At the r2SCAN+rVV10 level, orthorhombic CuSe2(010) (Pnnm) (9.3 Å film) shows a mean density of states in a window of roughly ±0.2 eV centred on E_F of 0.514 states/eV per atom. At the LDA level, B20 MnSi (P2_13) shows a mean density of states in a window of roughly ±0.2 eV centred on E_F of 0.898 states/eV per atom, a spin polarization near E_F of -13.79 % and a largest local spin magnetic moment μ_spin of 0.731 Bohr magnetons. When MnSi (P213) is measured, the ordered moment is 0.4 μB (cubic B20, for Mn, 0 K).